| Compound | Symmetry | Case | Theory | Remark | Calculated bandgap [eV] | expt. |
|---|---|---|---|---|---|---|
| TiAg | I4_1/amd, no. 141 | - | PBEsol+DMFT | - | 0.00 | - |
| Ta2SnO6 | C2/c, no. 15 | biaxially strained by -3% in the (010) plane | GLLB-SC | - | 3.01 | - |
| C14H12F4I2N2 | P2_1/c, no. 14 | - | optB88-vdW | - | 3.28 | - |
| BeMg3S4 | I-42m, no. 121 | - | PBEsol | - | 3.36 | - |
| Mg2SnS4 | I-42m, no. 121 | biaxially strained by +3.6% in the (100) plane | B1WC | - | 3.47 | unstrained Mg2SnS4 (orthorhombic, Pnma): band gap 2.05 eV (approximate) |
| YGe2 | I4_1/amd, no. 141 | biaxially strained by -2% in the (001) plane | HSE06 | - | 0.00 | unstrained YGe2 (Cc (tetragonal), I41/amd): band gap 0 eV (a metal, no gap) |
| Ru2CoNi2Al3 | R3m, no. 160 | uniaxial [1-100] strain of +3% | HSEsol | - | 0.00 | - |
| Ti3V2N4 | C2/m, no. 12 | P = 8 GPa | HISS | - | 0.00 | - |
| Mg6MnAs2 | P-62m, no. 189 | - | HSE12s | - | 0.00 | - |
| Ta5W3 | R32, no. 155 | uniaxial [0001] strain of +2% | r²SCAN | - | 0.00 | - |
| MgZn5S5Se | P3m1, no. 156 | - | HSE06 | - | 2.81 | - |
| Ag4CuAuTa2Te8 | I-4m2, no. 119 | - | PBEsol | - | 1.19 | - |
| NiAg5In4 | C2/m | +1.2% biaxial strain in the (001) plane | r²SCAN | - | 0.00 | - |
| BaMgCu | P4/nmm, no. 129 | biaxially strained by +1% in the (001) plane | PBEsol | - | 0.00 | - |
| MgZn6S6Se | R3m, no. 160 | P = 1 GPa | SG4 | - | 1.55 | - |
| Ca6SO2Cl6 | P-31m | - | DD-RSH-CAM | - | 6.89 | - |
| LaZn4Ga2 | Cmmm, no. 65 | P = 10 GPa | HSE06 | - | 0.00 | - |
| Sn4SSe3 | C2/m, no. 12 | uniaxial [001] strain of -1.6% | SCAN | - | 0.00 | unstrained Sn4SSe3 (alloy, Pnma): band gap 0.99 eV (77 K) |
| cubic V3Si | - | uniaxial [110] strain of -1% | SCAN+rVV10 | - | 0.00 | unstrained V3Si (Pm-3n): band gap 0 eV (a metal, no gap) |
| Sn3O4 | Pbam | - | HSE06 | - | 1.68 | Sn3O4 (phase not stated): optical gap 2.73 eV (microwave-hydrothermal flower-like microspheres) |
| CaAu2SiS4 | I222, no. 23 | in the SrAu2SiS4 lattice | HSE06 | - | 2.16 | - |
| LaAuSe2 | Pc | on the lattice of LaAuS2 | revM06 | doubtful: a control may not isolate what it is meant to, or may not be quite as described | 3.48 | - |
| ZrPt2Se6 | C2/m, no. 12 | - | PBEsol0 | - | 1.62 | - |
| ScAl2Ga2N5 | I-4m2, no. 119 | biaxially strained by +0.5% in the (001) plane | PBEsol | - | 2.47 | - |